r2SCAN, initial state alone predicts that tetragonal TlHg5K9Te5 in I-4 (element: Hg) has a mean initial-state Hg 4f7/2 core-level binding energy of 99.17 eV and a range of initial-state Hg 4f7/2 binding energies across sites of 0.00 eV.
DFT (r2SCAN) gives hexagonal AuCu3O4 in P-6m2 a highest magnetic moment on any atom of 0.92 μ_B, a magnetic polarization J of 0.46 T, an abs(P(E_F)) of 24 % and an energy of the lowest non-ferromagnetic order relative to the ferromagnetic state of 9 meV per magnetic atom.
DFT-PBEsol gives orthorhombic Ir3Pd2Hg3Te6 in Cmcm an E_f of -0.18 eV per atom.
DFT (r2SCAN) gives trigonal Na3Ge5SbO14 in P321 a hole self-trapping energy of 1.29 eV and a hole polaron level above the VBM of 2.69 eV.
DFT (r2SCAN) predicts that hexagonal Be3CoMn2 in P6_3/mmc has a shear modulus of 122 GPa and an E-modulus of 276 GPa.
Experiment gives Na4TeO5 (P-1) a volume of 11.88 Å³/atom (diffraction). r2SCAN+rVV10 predicts that triclinic Na4TeO5 in P-1 has a volume of 11.9 Å^3/atom.
DFT (r2SCAN) gives monoclinic RuScSr2O6 in P2_1/c an E_f of -2.77 eV per atom.
DFT (r2SCAN) predicts that tetragonal Ni4KP3 in P4/mmm has a total magnetic moment per atom of 0.00 μ_B/atom.
r2SCAN+rVV10 predicts that GdIn16CrAs6Se36 in P1 has a B_0 of 27 GPa.
hybrid DFT (HSE06) predicts that trigonal PbNa2S2 in P-3m1 has a calculated smallest direct gap of 2.55 eV and a calculated E_g^SOC of 2.06 eV.
DFT (r2SCAN) gives a (101) slab of orthorhombic HfCuNaSe3 in Pnma a surface energy of 0.40 J m-2.
DFT (r2SCAN) predicts that cubic Zn3Co8Ge5 in Pm-3m has a ρ of 9.21 g/cm3, a signed distance to the hull of all other phases (positive above) of 88 meV atom⁻¹, an energy of cohesion of 3.85 eV per atom and a density of states at the Fermi energy of 0.39 per eV per atom.